Calculations on Sr3In2O5Se (space group P4/mmm) with mTASK (remark: doubtful) yield a hole effective mass (harmonic mean over directions) of 1.151 m_e. Calculations on Sc2SnSiO7 (space group Cm) with PBEsol yield a static k value of 12. With HSE06, we obtain for ReIr3 (space group P63/mmc) a mean atomic volume of 14 Å3/atom. Calculations on BaB2ZrO6 (space group R-3) with MS1 yield a calculated smallest valence-to-conduction band gap at the same k-point of 4.833 eV. Calculations on ordered In0.5Al0.5Sb (space group P-4m2) with MS1 yield a mean atomic volume of 32 Å3/atom. Calculations on LiMg (space group P-6m2) with PBEsol yield an enthalpy of formation of 0.0 eV per atom. Calculations on NaTlSe2 (space group R3m) (constrained to the NaInSe2 lattice) with r2SCAN0 yield a calculated smallest valence-to-conduction band gap at the same k-point of 1.695 eV. Calculations on Au3Zn (space group P4/mmm) with PBEsol yield an electron-phonon resistivity at 300 K of 6 μΩ·cm. With SevenNet-0 (machine-learned potential), we obtain for W (space group P6/mmm) a mean atomic volume of 16 Å3/atom. In experiments on W (Im-3m), the volume is 15.85 Å³/atom (diffraction). Calculations on MoAuAl (space group I4mm) (constrained to the NbAuAl lattice) with HSE06 yield a calculated band gap Eg of 0.0 eV. Calculations on ordered Ga0.5Al0.5BP2 (space group Pm) with PET-OMat-S (machine-learned potential) yield a mean atomic volume of 16 Å3/atom. Calculations on CdMg2Se3 (space group Immm) with r²SCAN (remark: without LO-TO splitting) yield a highest Γ-point phonon frequency of 232 cm-1. With r²SCAN, we obtain for HfCu4Zn (space group F-43m) a cell parameter a of 6.846 angstrom, a crystal density of 10.31 g/cm3 and an average nearest-neighbor distance ⟨dNN⟩ of 2.555 angstrom. Calculations on CaMgSbH (space group P4/nmm) (constrained to the CaMgBiH lattice) with mBJ yield a calculated band gap Eg of 1.0 eV. Calculations on HgZnS2 (space group P3m1) with LDA yield an enthalpy of formation of -0.6 eV per atom. With HSE06, we obtain for Sb2AlP2As (space group P-3m1) (remark: doubtful: the k-mesh, or the interpolation on it, may be too coarse) a density of states within about 0.2 eV of the Fermi energy of 0.334 states/eV per atom. Calculations on LaYPd2 (space group Amm2) with HISS yield a density of states within about 0.2 eV of the Fermi energy of 0.520 states/eV per atom and an average Fermi velocity of 5.481 10⁵ m/s. Calculations on Sc3AgGa5 (space group P-62m) with r²SCAN yield an e-ph resistivity at 300 K (I ∥ ab) of 72.69 μΩ·cm, a 300 K lattice-scattering resistivity along c of 62.87 μΩ·cm, a λep of 0.830 and an electron mean free path λ (300 K) of 3.683 nm. Calculations on ordered CsCuClI0.5Br0.5 (space group Amm2) with r2SCAN+D4 yield a static k value of 6. Calculations on Ca2N2F (space group C2/c) (+2% biaxial strain in the (001) plane, other dimensions held) with r²SCAN yield a calculated band gap Eg of 0.0 eV. With mTASK, we obtain for Mg2TaN3 (space group C2/c) a me* of 0.63 m_e. Calculations on AlIn2N3 (space group Imm2) with r²SCAN yield a calculated smallest valence-to-conduction band gap at the same k-point of 0.938 eV. With HISS, we obtain for LaCuOTe (space group P4/nmm) a calculated smallest valence-to-conduction band gap at the same k-point of 2.674 eV. Experimentally, LaCuOTe (P4/nmm) has a band gap of 2.4 eV (powder, optical measurement). Calculations on LuScV2O8 (space group I-4m2) with CHGNet 0.3.0 (machine-learned potential) yield a second-order elastic constant C44 of 24.44 GPa, a Poisson's ratio from the Hill-averaged bulk and shear moduli of 0.377, a polycrystalline longitudinal sound velocity of 6.094 km/s, a polycrystalline shear wave velocity of 2.707 km/s and a Debye temperature (elastic) of 390.3 K. With PBEsol, we obtain for MnAu4 (space group I4/m) (constrained to the TiAu4 lattice) a density of states within about 0.2 eV of the Fermi energy of 0.313 states/eV per atom, a spin polarization near the Fermi level of -4.13 % and a largest local spin magnetic moment μ_spin of 4.010 Bohr magnetons. In the lab, unstrained MnAu4 (I4/m) shows an ordered moment of 4.15 μB (for Mn, ordered alloy). With LDA, we obtain for InAlTe2 (space group I4/mcm) (remark: doubtful: it includes the strain energy of another functional's geometry) an enthalpy of formation of -0.3 eV per atom. With PET-OMAD-S+D3(BJ) (machine-learned potential), we obtain for ordered InAs0.5P0.25Sb0.25 (space group I-4) an enthalpy of formation of -0.1 eV per atom. Calculations on BaSr2O3 (space group P-3m1) with r2SCAN+D3(BJ) (remark: doubtful) yield a hole effective mass (harmonic mean over directions) of 1.151 m_e. Calculations on Na2AcBiSe4 (space group P2/m) with MACE-MPA-0 (machine-learned potential) yield a shear modulus (VRH average) of 17.73 GPa, a modulus of elasticity (Hill average) of 44.78 GPa, a Poisson's ratio from the Hill-averaged bulk and shear moduli of 0.263, a polycrystalline longitudinal sound velocity of 3.124 km/s, a polycrystalline shear wave velocity of 1.772 km/s and a Debye temperature (elastic) of 190.2 K. Calculations on Sr2CaO2ClBr (space group I4mm) with PBEsol+D3 yield a me* of 0.34 m_e. Calculations on LaScS2 (space group P4/mmm) with r2SCAN+rVV10 yield a mean atomic volume of 22 Å3/atom. Calculations on K2Li2PtO4 (space group C2/m) (+1% uniaxial strain along [001], other dimensions held) with HSE06 (remark: without LO-TO splitting) yield a highest Γ-point phonon frequency of 709 cm-1.